DFT results

Calculations on Ge3Si2 (Imma) with GFN1-xTB (tight binding) yield a mean atomic volume of 23.4 Å³ per atom.

With PET-OMat-S (machine-learned potential), we obtain for TiLi2Ag2S4 (I-42m, no. 121) a mean atomic volume of 21.4 Å³ per atom.

With r2SCAN meta-GGA, we obtain for Nb4Al3 (I4/mmm) a mean atomic volume of 17.4 Å³ per atom.

Calculations on tetradymite-type Bi2Te2Se (uniaxial [1-100] strain of -0.75%) with GFN1-xTB (tight binding) yield a mean atomic volume of 28.5 Å³ per atom.

With MACE-MPA-0 (machine-learned potential), we obtain for LiZrPt2 (P4/mmm) a mean atomic volume of 16.5 Å³ per atom.

With r2SCAN meta-GGA, we obtain for Sr2SbTaO6 (Fm-3m, no. 225) (at p = 6 GPa) a mean atomic volume of 14.3 Å³ per atom.

Calculations on PbGe2Si5 (Pmm2, no. 25) (at p = 6 GPa) with PET-OMat-S (machine-learned potential) yield a mean atomic volume of 21.7 Å³ per atom.

Calculations on NbHf4CN4 (R3m, no. 160) with DFT (PBEsol) yield a mean atomic volume of 11.3 Å³ per atom.

In the lab, unstrained LaVO4 (P21/c) shows a volume of 13.90 Å³/atom (293 K, diffraction). Calculations on tetragonal LaVO4 (I41/amd) (+1% uniaxial strain along [100]) with DFT (PBEsol) yield a mean atomic volume of 15.1 Å³ per atom.

With r2SCAN meta-GGA, we obtain for WV2HfO10 (P4, no. 75) (at p = 10 GPa) a mean atomic volume of 11.5 Å³ per atom.

With DFT (PBEsol), we obtain for In4Al2SbPAs4 (Cm, no. 8) a mean atomic volume of 26.7 Å³ per atom.

Calculations on Ag2InYBa2S2Se4 (C2/m, no. 12) (uniaxial [100] strain of +0.75%) with DFT (PBEsol) yield a mean atomic volume of 24.7 Å³ per atom.